r2SCAN predicts that ThY3Zn4 (Im-3m, cubic) has a maximum on-site magnetic moment of 0.17 μB, a magnetization of 0.00 T, an absolute value of the spin polarization at EF of 0.0 % and an energetic preference for ferromagnetism over the lowest-lying alternative ordering of -16.2 meV per magnetic atom. r2SCAN predicts that HNi5Y (P3m1, trigonal) has a maximum on-site magnetic moment of 0.37 μB, a magnetization of 0.18 T, an absolute value of the spin polarization at EF of 60 % and an energetic preference for ferromagnetism over the lowest-lying alternative ordering of 16 meV per magnetic atom. r2SCAN predicts that Be3Ni2Zr (P6/mmm, hexagonal) (remark: the magnetic order is undecided) has a maximum on-site magnetic moment of 0.09 μB, a magnetization of 0.06 T, an absolute value of the spin polarization at EF of 17 % and an energetic preference for ferromagnetism over the lowest-lying alternative ordering of 2 meV per magnetic atom. r2SCAN gives Ir2MgO6Pt (Cmmm, orthorhombic) a maximum on-site magnetic moment of 0.38 μB, a magnetization of 0.17 T, an absolute value of the spin polarization at EF of 82 % and an energetic preference for ferromagnetism over the lowest-lying alternative ordering of 13.5 meV per magnetic atom. r2SCAN predicts that L12 Fe3Al (Pm-3m) has a maximum on-site magnetic moment of 2.58 μB, a magnetization of 1.74 T, an absolute value of the spin polarization at EF of 47 % and an energetic preference for ferromagnetism over the lowest-lying alternative ordering of 136 meV per magnetic atom. When Fe3Al (Fm-3m) is measured, the saturation magnetisation is 1.1 T (293 K). When Fe3Al (ordered bcc, Fm-3m) is measured, the ordered moment is 2.14 μB (for Fe, Fe site with eight Fe neighbours). r2SCAN gives As2Na2NiRu (P21/m, monoclinic) (remark: the magnetic order is undecided) a maximum on-site magnetic moment of 0.26 μB, a magnetization of 0.00 T, an absolute value of the spin polarization at EF of 0.0 % and an energetic preference for ferromagnetism over the lowest-lying alternative ordering of 0.0 meV per magnetic atom. r2SCAN predicts that Ni2In-type CoGeMn has a maximum on-site magnetic moment of 3.59 μB and an absolute value of the spin polarization at EF of 0.0 %. As measured, it has an ordered moment of 2.4 μB (hexagonal Ni2In-type, for Mn, NMR). r2SCAN gives GaNb2V3 (Cm, monoclinic) (remark: the magnetic order is undecided) a maximum on-site magnetic moment of 0.46 μB, a magnetization of 0.00 T, an absolute value of the spin polarization at EF of 0.0 % and an energetic preference for ferromagnetism over the lowest-lying alternative ordering of -3 meV per magnetic atom.